When Sr5Nb4O15 (P-3c1) is measured, the static permittivity is 40 (polycrystal, 93% dense, microwave resonator). With r2SCAN+D3, we obtain for strontium niobium oxide (Sr5Nb4O15) (P-3c1) a static ε_r of 55.0.
As measured, BeAl2O4 (Pnma) has a static permittivity of 8.93 (chrysoberyl). With RPBE, we obtain for beryllium aluminum oxide (BeAl2O4) (Pnma) a static ε_r of 10.0.
In the lab, ZnTa2O6 (Pbcn) shows a static permittivity of 38 (ceramic, microwave frequency). With RPBE, we obtain for zinc tantalum oxide (ZnTa2O6) (P42/mnm) a static ε_r of 56.0.
In experiments on Mg2Si (Fm-3m), the static permittivity is 20 (300 K, quoted from Madelung's handbook). Calculations on antifluorite Mg2Si with revPBE+D3 yield a static ε_r of 20.3.
Calculations on TlTiO(PO4) (Pna21) with LDA yield a static ε_r of 24.4.
Experiment gives ZnTe (F-43m) a static permittivity of 10.4 (cubic, 300 K). With B3LYP, we obtain for cubic ZnTe a static ε_r of 11.2.
Experiment gives CuB2O4 (I-42d) a static permittivity of 5.3 (tetragonal, ceramic, 293 K, terahertz time domain spectroscopy). With BLYP, we obtain for CuB2O4 (I-42d) a static ε_r of 8.2.
In the lab, BaSe (Fm-3m) shows a static permittivity of 10.7. With revPBE+D3, we obtain for rock-salt BaSe (Fm-3m) a static ε_r of 13.1.
In experiments on BaMoO4 (I41/a), the static permittivity is 8.6 (polycrystal, microwave dielectric measurement). Calculations on tetragonal BaMoO4 with PBE+D3 yield a static ε_r of 10.1.
As measured, BiSbO4 (C2/c) has a static permittivity of 20.1 (powder, dielectric measurement at 1 MHz). With LDA, we obtain for kyawthuite (BiSbO4) a static ε_r of 22.3.
Measurements on ZnGeP2 (I-42d) find a static permittivity of 11.48 (chalcopyrite). With r2SCAN+D4, we obtain for chalcopyrite ZnGeP2 (I-42d) a static ε_r of 12.1.
In experiments on Bi2Mo2O9 (P21/c), the static permittivity is 38 (ceramic, at microwave frequency). With GGA-PBE, we obtain for Bi2Mo2O9 (P21/c) a static ε_r of 41.2.
Measurements on C (Fd-3m) find a static permittivity of 5.5 (diamond, 298 K). With HSE06+D3, we obtain for C (Fd-3m) a static ε_r of 5.6.
When CaTe2O5 (phase not stated) is measured, the static permittivity is 19.3 (ceramic, at 10 GHz). With BLYP, we obtain for CaTe2O5 (P21/c) a static ε_r of 12.4.
As measured, CoTa2O6 (P42/mnm) has a static permittivity of 29 (microwave dielectric measurement). Calculations on trirutile CoTa2O6 with r2SCAN+D3, with HSE06's ε∞ yield a static ε_r of 31.2.
When GaAs (F-43m) is measured, the static permittivity is 13.1 (zincblende, 298 K). Calculations on ZB GaAs with PBE+D3 yield a static ε_r of 16.0.
When Sr2CuO2Cl2 (I4/mmm) is measured, the static permittivity is 8.3 (quoted experimental value). Calculations on Sr2CuO2Cl2 (I4/mmm) with r2SCAN+D4, with HSE06's ε∞ yield a static ε_r of 9.4.
Experiment gives MgNb2O6 (Pbcn) a static permittivity of 21 (ceramic, 298 K). Calculations on MgNb2O6 (Pbcn) with r2SCAN+D4 yield a static ε_r of 21.4.
In experiments on CdCr2S4 (Fd-3m), the static permittivity is 9.66 (spinel, 79 K). With PBE0, we obtain for spinel CdCr2S4 (Fd-3m) a static ε_r of 10.1.
Calculations on olivine LiMnPO4 with HSE06+D3 (remark: D3 may have made this false) yield a static ε_r of 9.3.
In experiments on SrGa2S4 (Fddd), the static permittivity is 14 (orthorhombic). With revPBE+D3, we obtain for strontium gallium sulfide (SrGa2S4) (Fddd) a static ε_r of 9.2.
Calculations on Ni3(BO3)2 (Pnnm) with HSE06 yield a static ε_r of 7.4.
In the lab, Ba3ZnSb2O9 (P63/mmc) shows a static permittivity of 13 (ceramic, at 7.7 GHz). Calculations on 6H-perovskite Ba3ZnSb2O9 with LDA yield a static ε_r of 21.6.
As measured, CaCO3 (Pnma) has a static permittivity of 8.18 (powder, coaxial line at 900 MHz). With PBE+D3, we obtain for aragonite CaCO3 (Pnma) a static ε_r of 10.5.
Experiment gives ZnGa2O4 (Fd-3m) a static permittivity of 9.8 (spinel, ceramic). Calculations on ZnGa2O4 spinel with r2SCANh yield a static ε_r of 10.2.
In the lab, Bi2ZnB2O7 (Pba2) shows a static permittivity of 18.5 (orthorhombic, single crystal, 298 K, component eps22, constant stress). Calculations on Bi2ZnB2O7 (Pba2) with BLYP yield a static ε_r of 23.9.
When Bi2Mo3O12 (P21/c) is measured, the static permittivity is 19 (ceramic, at microwave frequency). Calculations on alpha-Bi2Mo3O12 with r2SCAN+D3 (remark: D3 may have made this false) yield a static ε_r of 25.5.
With r2SCAN+rVV10, with HSE06's ε∞, we obtain for orthorhombic ErFeO3 a static ε_r of 26.8.
Experiment gives NiO (Fm-3m) a static permittivity of 11.9 (cubic). Calculations on rock-salt NiO with GGA-PBEsol yield a static ε_r of 31.7.
Experimentally, Ba(Tb0.5Nb0.5)O3 (alloy) has a static permittivity of 39 (ceramic, microwave frequency). With r²SCAN, we obtain for barium terbium niobium oxide (Ba2TbNbO6) (I4/m) a static ε_r of 44.3.
Experimentally, Si (Fd-3m) has a static permittivity of 11.8 (DC). With HSE06, we obtain for diamond cubic Si (Fd-3m) a static ε_r of 11.2.
As measured, NaCl (Fm-3m) has a static permittivity of 5.9 (halite, 100 Hz to 10 MHz). Calculations on rock-salt NaCl with PBE0 yield a static ε_r of 6.1.